Simulation summary

MACE-MPA-0 (machine-learned potential) run on SrBiAgSe3 [Cmcm, #63] finished: V/N = 27 Å³/atom
HSE06+D3(BJ) run on PN2F5 [P1, #1] (remark: without LO-TO splitting) finished: highest-frequency Γ mode without LO–TO splitting = 2474 1/cm
LDA run on Co4Ni2AlIn5 [I4/mmm, #139] (remark: doubtful: it includes the strain energy of another functional's geometry) finished: mixing enthalpy with respect to P4/mmm Co2NiAl3 and P4/mmm Co2NiIn3 = 13.08 meV/atom
optPBE-vdW run on Ba3SrH6Br2 [Cm, #8] (remark: doubtful) finished: mh* (harmonic average over directions) = 0.431 mₑ
r2SCAN run on NaMoCl6 [R-3], +1% uniaxial strain along [0001] finished: mean transverse strain ε_trans = -0.281 %
r2SCAN+rVV10 run on BiSCl [P21/m] finished: V/N = 28 Å³/atom; vs observed: BiSCl (Pnma): volume 25.79 Å³/atom (diffraction)
r2SCAN run on Na2LaBiTeS3 [Pm, #6] finished: static dielectric constant ε0 = 27
rVV10 run on SnIn2Se4 [R-3m, #166] finished: bulk elastic modulus = 39 GPa
PET-MAD-S 1.6 (machine-learned potential) run on Ta3Ir5 [Amm2] (remark: without LO-TO splitting) finished: highest-frequency Γ mode without LO–TO splitting = 208 1/cm
HSE06+D3(BJ) run on titanium dioxide (anatase) finished: lowest zone-centre optic mode frequency (negative when imaginary) = 153.9 1/cm
N12-SX run on TiTe2 [P63mc] finished: density of states within about 0.2 eV of the Fermi energy = 0.294 states/eV per atom
HISS run on Al2S2Se [Imm2, #44], on the lattice of Ga2S2Se finished: calculated minimum vertical band gap = 2.494 eV
rVV10 run on VF5 [Cc], at 1 GPa finished: calculated minimum vertical band gap = 3.209 eV
PET-OMAD-S (machine-learned potential) run on Ga3AlN2P2 [Cmm2, #35] finished: Debye characteristic temperature from elastic data = 496.6 K
BLYP run on YAu2Zn3 [P6/mmm] finished: formation enthalpy = -0.6 eV per atom
PET-OMat-S (machine-learned potential) run on NaLi2BrI2 [I4/mmm, #139], at 1 GPa finished: V/N = 26 Å³/atom
LDA+U run on Ba3HfTi2O9 [P-3m1] finished: ⟨ε∞⟩ = 5.567, polarization-averaged long-wavelength refractive index = 2.359, linear birefringence (e-ray index minus o-ray index) = -0.003
PBEsol run on CdZn2O3 [P3m1, #156] finished: formation enthalpy = -1.3 eV per atom
PET-OMat-S (machine-learned potential) run on Sn2GeSi5 [P3m1], +0.8% biaxial strain in the (0001) plane finished: V/N = 25 Å³/atom
r2SCAN+D3(BJ)-ATM run on ZnBiI [Cmcm, #63] finished: V/N = 36 Å³/atom
r2SCAN run on InAu2AsS4 [P1, #1], at 4 GPa finished: static dielectric constant ε0 = 15
r2SCAN run on Ta2Nb2CN3 [Pmm2, #25] finished: density of states within about 0.2 eV of the Fermi energy = 0.411 states/eV per atom
HSE06 run on hexagonal Al4SiC4, +3% uniaxial strain along [1-100], other dimensions held finished: calculated minimum vertical band gap = 2.543 eV, energy relative to the unstrained structure = 11.40 meV/atom, axial stress under uniaxial loading (tensile positive) = 10.60 GPa; vs observed: unstrained Al4SiC4 (hexagonal wurtzite-type Al4SiC4, P63mc): smallest direct gap 3.2 eV (phase modulated spectroscopic ellipsometry)
HISS run on TiRh2Al3 [P4/mmm, #123] finished: V/N = 14 Å³/atom